Computed values

Formula, Symmetry, observed, Functional, Enthalpy of formation [eV atom⁻¹]
ScVCo2Sb2, Pmn2_1, -, r²SCAN, -0.52
Tl4OIF, P2_1/m, -, r²SCAN+rVV10, -0.97
Hf2FeAs2, P6_3/mmc, -, r²SCAN, -0.75
Sr2Ni4Ga3Sn, P-4m2, -, r²SCAN, -0.38
RhAu2Bi8, C2/m, -, r²SCAN+rVV10, 0.04
Tl2Co3ScF12, C2/m, -, r²SCAN+U, -2.65
NiPdAg, P4/nmm, -, r²SCAN, 0.00
ordered Rb0.5K0.5FeCl3, C2/c, -, r²SCAN+U+rVV10, -1.59
NbV5Rh2, P-4m2, -, r²SCAN, -0.32
Ca2Zn3Ga4Si, P-4m2, -, r²SCAN, -0.36
Ti6FeCo, Amm2, -, r²SCAN, -0.07
BaCa2LaPt, P4/mmm, -, r²SCAN, -0.51
La4YMg5, P4/mmm, -, r²SCAN, -0.12
half-Heusler MgAgAs, -, -, r²SCAN, -0.39
Sr2Ag3Zn, Fmmm, -, r²SCAN, -0.27
LaRh2Zn9, I4_1/amd, -, r²SCAN, -0.40
FeCoRh4Ga2, P4/mmm, -, r²SCAN, -0.49
Ti3WC4, I4/mmm, -, r²SCAN, -0.79
Mg6Ni5Rh, Cmmm, -, r²SCAN, -0.17
Yb5Si4, Pnma, "formation enthalpy -478.8 kJ/mol (298 K, Knudsen effusion mass spectrometry and weight loss)", r²SCAN, -0.71
YNiAuSi2, I-4m2, -, r²SCAN, -0.70
Sc2IrAu, P4/mmm, -, r²SCAN, -0.94
LaYCu2Ge2, P-3m1, -, r²SCAN, -0.76
C15H14BrN3O2S, P-1, -, r²SCAN+rVV10, -0.09